r2SCAN predicts that the V$_{\mathrm{Ca}}^{×}$ defect (14-fold site) in Ca$_{5}$P$_{3}$H (No. 193) (periodic cell with 36 atoms) has an average displacement of first-nearest-neighbor atoms away from the defect site of -0.060 angstrom and a maximum change in position of a host atom of 0.246 angstrom.
r2SCAN gives Eu$_{2}$CoRu$_{3}$Si$_{4}$ (No. 21) a mean atomic volume of 16.9 Å^3/atom.
HISS predicts that a sheet of CoC4N2H8O4 (C2/m) (2 layers) has a CBM depth below vacuum of 2.37 eV.
SOGGA predicts that the Li$_{\mathrm{Sn}}$ defect in Cu$_{2}$SnTe$_{3}$ (No. 8) (1 out of 5) has a density of states N(E) averaged over approximately E$_{F}$ ± 0.4 eV of 0.352 states/eV per atom.
r2SCAN+SOC gives a neutral N-on-As antisite in LaZnAsN (P63mc) (32-atom cell) a density of states N(E) averaged over approximately E$_{F}$ ± 0.4 eV of 0.696 states/eV per atom.
r2SCAN+rVV10 predicts that a (10$\bar{1}$0) thin film of MgYTl (film thickness ~13 Å) has an E$_{vac}$ − E$_{F}$ of 3.54 eV.
r2SCAN predicts that the In$_{\mathrm{Sn}}$ defect in Ca$_{2}$Pt$_{2}$Sn (No. 12) (1 out of 6) has a substitutional energy of 0.19 eV.
PBEsol+DMFT predicts that the Ni$_{\mathrm{Cu}}$ defect (site 2 of 2) in Y$_{2}$Cu$_{2}$Te (No. 187) (1 out of 12) has a max. long-lived d moment (PM state) of 0.026 μ_B and a largest unscreened (instantaneous) d-shell local moment of 1.009 μ_B.
WC predicts that a (100) thin film of Ba$_{2}$OHI (about 12 Å thick, orientation given in the ordered crystal's axes, with lead in place of the outermost barium) has a calculated bandgap of 2.41 eV.
SevenNet-0 (machine-learned potential) gives the (1 0 1) Nb$_{5}$W$_{4}$Mo surface (No. 123) (12.6 Å thin film) a specific surface energy of 3.55 J/m².
r2SCAN+SOC predicts that the V$_{\mathrm{N}}^{×}$ defect (5-fold site) in Hf$_{4}$N$_{5}$ (No. 87) (periodic cell with 36 atoms) has a density of states N(E) averaged over approximately E$_{F}$ ± 0.4 eV of 0.202 states/eV per atom.
LDA gives the (1 0 0) Cd$_{3}$Zn$_{3}$S$_{4}$Se$_{2}$ surface (No. 5) (12.1 Å thin film) an ionization potential (IP) of 5.94 eV.
HSEsol gives a neutral Nb vacancy in Mg2NbRh4In (P4/mmm) (32-atom cell) a density of states N(E) averaged over approximately E$_{F}$ ± 0.4 eV of 0.252 states/eV per atom.
PBEsol predicts that CoPd2GeSb7 (P1) (remark: doubtful: the cell and its end members may not have kept one structure) has a mixing enthalpy with respect to P$\bar{1}$ CoPd$_{2}$Sb$_{8}$ and P$\bar{1}$ CoPd$_{2}$Ge$_{8}$ of -0.756 meV/atom.
HSE03 gives the Ca$_{\mathrm{Y}}$ defect in Y$_{3}$Ge$_{5}$ (No. 190) (1 out of 12) a density of states N(E) averaged over approximately E$_{F}$ ± 0.4 eV of 0.294 states/eV per atom.
r2SCAN predicts that the Sn$_{\mathrm{Al}}$ defect in Ni$_{2}$AlO$_{4}$ (No. 141) (1 out of 4) has a lattice parameter along the a axis of 5.795 angstrom, a unit cell dimension c of 8.205 angstrom, an avg. dopant–NN distance (4 neighbors) of 1.962 angstrom and a relative change in volume per atom of 4.024 %.
r2SCAN gives the (1 0 0) ScV$_{2}$ surface (No. 139) (7.9 Å thin film) a density of states N(E) averaged over approximately E$_{F}$ ± 0.2 eV of 1.185 states/eV per atom.
r2SCAN+rVV10 predicts that PbGe$_{2}$Br$_{6}$ (No. 12) has a lattice parameter along the a axis of 17.26 angstrom, a length of lattice vector b of 4.107 angstrom, a unit cell dimension c of 8.083 angstrom, a density ρ of 4.894 g/cm^3, a mean NN distance of 2.823 angstrom and a conventional unit cell angle β of 99.87 °.
HSE06 gives Ta$_{3}$W$_{5}$ (No. 229) a density of states N(E) averaged over approximately E$_{F}$ ± 0.4 eV of 0.472 states/eV per atom.
PBEsol+D3(BJ) gives the V$_{\mathrm{Al}}^{×}$ defect (site 2 of 4) in Al$_{7}$P$_{6}$As (No. 44) (28-atom host supercell, chemical potentials taken from the elemental phases) (remark: doubtful: it includes the strain energy of another functional's geometry) an E$_{form}$ of 5.22 eV.
PBEsol predicts that HfZr$_{2}$Rh$_{3}$ (No. 71) has a density of states N(E) averaged over approximately E$_{F}$ ± 0.2 eV of 0.467 states/eV per atom, a polycrystalline shear modulus in the Voigt-Reuss-Hill approximation of 61.33 GPa, a Young's modulus E in the Hill approximation of 165.5 GPa, a ν (Hill average) of 0.349, a longitudinal sound velocity v$_{l}$ (polycrystalline) of 4.998 km s⁻¹ and a transverse elastic wave velocity in the polycrystal of 2.406 km s⁻¹.
PBEsol gives the (11-20) surface of wurtzite CdO (P63mc) (3.6 Å film) a specific surface energy of 0.75 J/m². Experimentally, CdO (Fm-3m) has a mean surface energy of 0.5 J/m² (rough surface enthalpy from heat of dissolution of powder, heat of solution calorimetry).
PBEsol predicts that the Vac$_{\mathrm{Ge}}^{×}$ defect (next to 5 Ge, 4 Ti and 1 V) in Ti$_{2}$VGe$_{6}$ (No. 21) (periodic cell with 36 atoms) has a density of states N(E) averaged over approximately E$_{F}$ ± 0.4 eV of 0.524 states/eV per atom.
PBEsol predicts that Pb substituting for In in InAu2Bi (Pmmn) (1 in 8) has a substitutional energy of 0.38 eV.
HSE06 gives LaYO3 (R-3) a calculated widest band gap in the vicinity of the Fermi level of 5.530 eV and a calculated E$_{LUMO}$ − E$_{HOMO}$ of 5.530 eV.
r2SCAN gives B on the Zn site (site 2 of 2) in monoclinic Zn₃Ta₂O₈ (C2/c) (1 out of 6) a total spin magnetic moment of the cell of 1 μ_B and a maximum site-projected spin moment of 0.319 μ_B.
r2SCAN predicts that the Mn$_{\mathrm{Si}}^{×}$ defect (4-fold site) in LaYMn$_{4}$Si$_{4}$ (No. 123) (30-atom host supercell, chemical potentials taken from the elemental phases) (remark: doubtful) has an E$_{form}$ of 2.09 eV.
PET-OMat-S (machine-learned potential) predicts that Co$_{3}$PdZr$_{2}$Si$_{4}$ (No. 21) has a mean atomic volume of 14.2 Å^3/atom.
PBEsol predicts that the V$_{\mathrm{Si}}^{×}$ defect (9-fold site) in Zr$_{4}$NiSi$_{4}$ (No. 12) (27-atom host supercell, chemical potentials taken from the elemental phases) has an E$_{form}$ of 3.27 eV.
HSE06 gives SrZn2P2 (I4/mmm) a calculated widest band gap in the vicinity of the Fermi level of 0.932 eV and a calculated E$_{LUMO}$ − E$_{HOMO}$ of 0.932 eV. When SrZn2P2 (P-3m1) is measured, the band gap is 1.7 eV (powder, diffuse reflectance).
HSE06 predicts that the (11$\bar{2}$0) SrAuP surface (No. 194) (8.6 Å thin film) has a CBM depth below vacuum of 2.79 eV.
PBEsol gives In$_{4}$PSb$_{3}$ (No. 160) a mean atomic volume of 32.2 Å^3/atom.